DFT results

## NbReSe2Te2 [P-6m2], at 3 GPa
DFT-PBEsol results
density of states N(E) averaged over approximately EF ± 0.2 eV: 0.940 states/eV per atom

## rock-salt carborundum
DFT-PBE results
remark: doubtful: it includes the strain energy of another functional's geometry
E − E(R3m): 742.6 meV atom⁻¹

## Mn6FeNi7 intermetallic [P4/mmm]
SevenNet-0 (machine-learned potential) results
remark: doubtful: it relaxed to a cell whose proportions differ from the given one's by over 8%
E_f: -0.03 eV per atom

## lanthanum aluminum oxide [Imma], -3% biaxial strain in the (001) plane
DFT-PBEsol results
E_strained − E_unstrained: 28.16 meV atom⁻¹
mean biaxial stress (tension positive): -14.50 GPa

## beta′-molybdic oxide, -1% biaxial strain in the (001) plane
MACE-MPA-0 (machine-learned potential) results
remark: doubtful
cell volume per atom: 14.5 Å³ per atom
measured: unstrained MoO3 (P21/c): volume = 13.34 Å³/atom (diffraction)

## scandium indium aluminum nitride Sc2InAlN4 [C2/m]
DFT-PBE results
cell length a: 10.34 angstrom
cell parameter along the b axis: 3.177 angstrom
lattice constant c: 5.521 angstrom
volumetric mass density: 5.362 g/cc
mean NN distance: 2.175 angstrom
conventional-cell β: 100.6 deg

## scandium barium bismuth oxide ScBa2BiO6 [P4/mmm]
SevenNet-0 (machine-learned potential) results
E_f: -2.42 eV per atom

## tantalum chromium niobium carbide Ta2Cr3NbC6 [Pmmm], +0.75% uniaxial strain along [010]
LAK results
magnetization M: 0.63 μB per atom

## niobium monoarsenide [I41md], +3% uniaxial strain along [100]
DFT-PBEsol results
lattice constant c: 11.49 angstrom
volumetric mass density: 8.055 g/cc
mean NN distance: 2.609 angstrom
minimum first-shell distance around Nb: 2.598 angstrom
largest Nb–ligand distance in the first coordination shell: 2.624 angstrom
mean ε_trans: -1.029 %
measured: unstrained NbAs (I41md): a = 3.452, c = 11.68 Å (diffraction); unstrained NbAs (tetragonal, I41md): density = 7.93 g/cm³

## SiO2 [I41/amd]
DFT-PBEsol results
cell volume per atom: 8.6 Å³ per atom
measured: SiO2 (P3121): volume = 12.58 Å³/atom (diffraction)

## beta-LiAl [Fd-3m], +3% uniaxial strain along [001]
WC results
density of states N(E) averaged over approximately EF ± 0.2 eV: 0.173 states/eV per atom
Fermi velocity averaged over the Fermi surface: 5.883 10⁵ m/s

## Ge2V2Te5 [P-3m1], P-3m1 order with 43% unlike pairs
DFT-PBEsol results
remark: doubtful: it includes the strain energy of another functional's geometry
energy measured from that of the P-3m1 ordering with an unlike-pair fraction of 29%: -11.22 meV atom⁻¹